Calculations on a slab cut parallel to the (010) plane of TaWMo2 (about 9 Å thick (on the ordered crystal's own axes)) with DFT (r2SCAN) yield a work function of 4.71 eV.
With DFT (r2SCAN), we obtain for LaPd4Sn2(100) surface in P42/mnm (12.0 Å film) a work function of 3.24 eV.
With DFT-PBEsol, we obtain for WCuAl(0001) surface in P3112 (8.5 Å film) a work function of 4.57 eV.
Calculations on Ba2Sr6Ca(100) surface in C2/m (12.6 Å film) with r²SCAN+SOC yield a work function of 2.46 eV.
With DFT (r2SCAN), we obtain for CsCl-type LiTl(110) surface (7.2 Å film) (remark: doubtful) a work function of 3.73 eV.
Calculations on ordered Mg0.5Zn0.5La(110) surface in Fm-3m (10.7 Å film) with DFT-PBEsol yield a work function of 3.06 eV.
Calculations on a slab cut parallel to the (010) plane of Mg2ZnSi (about 8 Å thick (on the ordered crystal's own axes), with Cd for the outermost Mg) with DFT-PBEsol yield a work function of 4.48 eV.
Calculations on SrPtAl2(11-20) surface in R-3m (8.6 Å film) with DFT (r2SCAN) yield a work function of 3.59 eV.
With HISS+SOC, we obtain for a slab cut parallel to the (110) plane of LaYInGa (about 8 Å thick, with Tl for the outermost In) a work function of 3.51 eV.
With HISS, we obtain for Nb4GaSb2(101) surface in I4/mcm (11.2 Å film) a work function of 4.00 eV.
With DFT (r2SCAN), we obtain for the (10-10) surface of Zr3Co2Cu3 in P-62m (5.7 Å film) a work function of 3.77 eV.
With r²SCAN+SOC, we obtain for LaScNi2Sn2(10-10) surface in P-3m1 (3.8 Å film) a work function of 4.35 eV.
With r²SCAN+SOC, we obtain for Ir3Ge(101) surface in I4/mcm (4.4 Å film) a work function of 4.98 eV.
With r²SCAN+SOC, we obtain for AuCu2Zn(110) surface in Pmmm (8.7 Å film) a work function of 4.89 eV.
Calculations on the (11-20) surface of LaAuAs in P3m1 (4.4 Å film) with DFT (r2SCAN) yield a work function of 4.06 eV.
Calculations on a slab cut parallel to the (10-10) plane of GdPdAl (about 12 Å thick, with Sc for the outermost Gd) with hybrid DFT (HSE06) yield a work function of 3.40 eV.
Calculations on CaSc4Ni5(110) surface in P4/mmm (4.5 Å film) with DFT (LDA) yield a work function of 3.13 eV.
Calculations on the (110) surface of CrFeCoGa in F-43m (4.0 Å film) with DFT (r2SCAN) (remark: doubtful) yield a work function of 4.54 eV.
Calculations on a (100) film of CaMgSb2 (about 9 Å thick ({100} on the underlying tetragonal axes), with Li for the outermost Mg) with HISS (remark: doubtful: this k-mesh is coarse for a metal) yield a work function of 4.06 eV.
Calculations on a slab cut parallel to the (110) plane of ZrAg4 (about 14 Å thick ({210} on the underlying cubic axes), with Au for the outermost Ag) with hybrid DFT (HSE06) yield a work function of 4.79 eV.
Experimentally, PtTe2 (1T, P-3m1) has a work function of 4.65 eV (single crystal, (001) face, ultraviolet photoelectron spectroscopy). Calculations on an isolated sheet of platinum ditelluride in C2/m (2 layers) with rVV10 yield a work function of 4.55 eV.
Calculations on a slab cut parallel to the (001) plane of RuNiSi (about 10 Å thick (on the ordered crystal's own axes), with Pd for the outermost Ni) with HISS yield a work function of 4.63 eV.
With hybrid DFT (HSE06), we obtain for Sr5Sn2(001) surface in C2/c (12.6 Å film) (remark: doubtful: this k-mesh is coarse for a metal) a work function of 3.05 eV.
With hybrid DFT (HSE06), we obtain for Ti3Co2Al3(10-10) surface in P-62m (5.8 Å film) a work function of 4.25 eV.